Calculated properties

MgAl2SiO6 in P-6m2; MACE-MPA-0+D3(BJ) (machine-learned potential); formation energy per atom -2.7 eV per atom
Ba2ZnBi2 in Ibam; GGA-PBE; volume 39 Å^3/atom; vs experiment: volume = 36.96 Å³/atom (200 K, diffraction)
BaAl2PbO6 in P4/mmm, at 1.5 GPa; LAK; average DOS within approximately ±0.2 eV of the Fermi level 0.443 states/eV per atom
Tl3Cr2SbO6 in C2/m; PBE+U; maximum local spin moment 2.990 Bohr magnetons
WS2 in P6_3/mmc; GFN1-xTB (tight binding); single-crystal elastic constant C33 81.89 GPa; single-crystal elastic constant C44 12.41 GPa; Poisson's ratio (Voigt–Reuss–Hill average) 0.256
CuGaSSe in Cc, at p = 2 GPa; GGA-PBEsol; me* 0.09 m₀
ordered In0.25Ga0.75Te in P3m1, +1.6% biaxial strain parallel to (0001), zero out-of-plane strain; PBE+D3(BJ); average distance from each atom to its closest neighbor 2.642 angstrom; shortest In nearest-neighbour distance 2.618 angstrom; distance from indium to the furthest atom in its first coordination sphere 2.827 angstrom
ordered Zr0.5Ti0.5O2 in P2_1, +1.5% [010] uniaxial strain; LDA; a 4.871 angstrom; b-axis lattice constant 5.106 angstrom; cell length c 5.031 angstrom; D_calc 5.456 g/cm^3; average distance from each atom to its closest neighbor 1.986 angstrom; shortest Zr nearest-neighbour distance 2.024 angstrom; vs experiment: unstrained Zr0.5Ti0.5O2 (orthorhombic, Pbcn): density = 5.15 g/cm³ (theoretical density from unit cell)
CuSbF2Br2 in P4mm, constrained to the CuSbF2Cl2 lattice; PBE+D3(BJ); average distance from each atom to its closest neighbor 2.345 angstrom; average distance from the Br site to its first coordination shell 2.576 angstrom
Ta3Nb3CN2 in P3m1, -2.25% isotropic strain within the (0001) plane; r²SCAN; average DOS within approximately ±0.2 eV of the Fermi level 0.391 states/eV per atom
Ba2ScNbO6 in P4/mmm; HSEsol; calculated Eg 1.7 eV
MoN in I4/mmm; PBE+D3(BJ); formation energy per atom -0.2 eV per atom; vs experiment: MoN (phase not stated): formation enthalpy = -17 kcal/mol, or -0.369 eV/atom
Ti4PtSi3 in Pm, under uniaxial strain of +3% in the [001] direction, other dimensions fixed; SevenNet-l3i5 (machine-learned potential); strain energy 7.562 meV atom⁻¹; stress along the uniaxial loading direction (positive for tension) 5.077 GPa
cubic perovskite SrNbO3; PET-MAD-S 1.6 (machine-learned potential); volume 13 Å^3/atom; vs experiment: SrNbO3 (Pnma): volume = 13.07 Å³/atom (diffraction)
AgYO2 in R-3m; GGA-PBE (remark: without LO-TO splitting); highest optical phonon frequency at Γ 448 cm⁻¹
TiMoN2O2 in C2/m, -0.5% isotropic strain within the (010) plane; GGA-PBEsol; me* 0.94 m₀